formula  symmetry  system  theory  remark  result  measured
β-quartz silica  -  -2.4% uniaxial deformation along [1-100]  PBEsol  -  mean transverse strain ε_trans 0.774 %  -
La2Sb  I4/mmm  +2% biaxial strain in the (001) plane, other dimensions held  PBE  -  theoretical electronic band gap 0.00 eV  unstrained La2Sb (I4/mmm): band gap = 0 eV (a metal, no gap)
orthorhombic CdCoF₄  Cmmm, No. 65  ↑↓↑↓ spin stacking of (010) planes  PBEsol  -  magnetization M 0.00 μB per atom  -
GaAs (gallium arsenide)  -  uniaxial ε_[110] = +4.5%, ε⊥ = 0  MACE-MPA-0 (machine-learned potential)  without LO-TO splitting  highest phonon wavenumber at q = 0 (without LO–TO splitting) 237 cm^-1  unstrained GaAs (F-43m): highest zone-centre phonon = 268.2 cm⁻¹ (far-infrared ellipsometry)
orthorhombic AgNiO₂ (silver nickelate)  Cmcm, No. 63  -  LDA  -  density of states within about 0.4 eV of the Fermi energy 0.525 states/eV per atom; maximum spin magnetic moment on a single atom 0.586 Bohr magnetons  AgNiO2 (2H delafossite, charge-ordered tripled cell, P6322): ordered moment = 1.552 μB (for Ni, 4 K, neutron powder diffraction)
rhombohedral NaSn₂As₂  R-3m, No. 166  -0.5% biaxial strain parallel to (0001)  PET-OMat-S (machine-learned potential)  -  energy relative to the unstrained structure 0.452 meV per atom; mean in-plane stress σ∥ (positive = tensile) -0.564 GPa  -
MgZnO2  R-3m  +1% biaxial strain in the (0001) plane  mBJ  -  electron band mass 0.38 mₑ  -
trigonal TaMoSe₃Te  P3m1, No. 156  -  PBE+D3(BJ)  -  mean atomic volume 21.6 Å^3/atom  -
hexagonal CaAg₅  P6/mmm, No. 191  -  AM05  -  N(EF) 0.392 states/eV per atom  -
trigonal CuInP₂Se₆ (CIPSe)  P-31c, No. 163  -0.75% biaxial strain parallel to (0001)  SevenNet-0+D3(BJ) (machine-learned potential)  -  mean atomic volume 22.3 Å^3/atom  -
1T-SnSSe  -  -  rVV10  -  mean atomic volume 25.3 Å^3/atom  -
monoclinic NbOI₂ (niobium oxide diiodide)  C2, No. 5  -3% uniaxial deformation along [001]  PBE+D3(BJ)  -  longest Nb–X distance (X = first-shell neighbor) 2.049 angstrom; mean transverse strain ε_trans 0.812 %  -
CdZn3O4  Pm  +3% biaxial strain in the (001) plane  PBE  -  mean atomic volume 13.8 Å^3/atom  -
orthorhombic LiAgH₂  Pmn2₁, No. 31  -  PBE  -  mean atomic volume 10.7 Å^3/atom  -
cubic BaTiO₃ (barium titanate)  Pm-3m, No. 221  at the lattice parameters of SrTiO₃  PBEsol  without LO-TO splitting  highest phonon wavenumber at q = 0 (without LO–TO splitting) 516 cm^-1  unstrained BaTiO3 (tetragonal perovskite, P4mm): highest zone-centre phonon = 520 cm⁻¹ (powder, 300 K, Raman spectroscopy)
InGaAs2  P3m1  -  PET-OMat-S+D3(BJ) (machine-learned potential)  -  elastic tensor component C44 24.87 GPa; ν (Hill average) 0.291; empirically predicted hardness HV 4.444 GPa; aggregate compressional wave velocity VP 4.308 km/s; transverse acoustic velocity vT in polycrystalline form 2.338 km/s; Debye temperature from elastic constants 262.9 K  -